fluorite-type CoSi2 (space group Fm-3m, #225) was studied in r2SCAN, where its net moment equals 0.00 μB/atom.
Within r2SCAN+D4, β-GeSe2 is found to have an energy of formation of -0.30 eV/atom. Measurements on it find a formation enthalpy of -102 kJ/mol (by combustion calorimetry in fluorine).
Within PBEsol, Ba2CaOsO6 (space group Fm-3m) is found to have a volume of 14.3 Å³/atom. In experiments on it, the volume is 14.60 Å³/atom (diffraction).
BeIn2S4 (space group I-4) was studied in HSE06, where its computed least direct gap equals 2.93 eV.
Within r2SCAN, PdAu17Al36 (space group P4/mmm) is found to have a bulk modulus of 118 GPa.
epsilon-Ag3Sn (space group Pmmn) was studied in r2SCAN+rVV10, where its energy of formation equals 0.00 eV/atom. Measurements on it find a formation enthalpy of -16.7 kJ/mol (ε, 298 K, nominal composition Ag0.744Sn0.256, tin solution calorimetry).
Within r2SCAN, Ta6CN (space group P-31c, #163) is found to have a net moment of 0.00 μB/atom.
Within r2SCAN, Cs11La13N2Se3S20 (space group Pm, #6) is found to have a volume of 31.7 Å³/atom.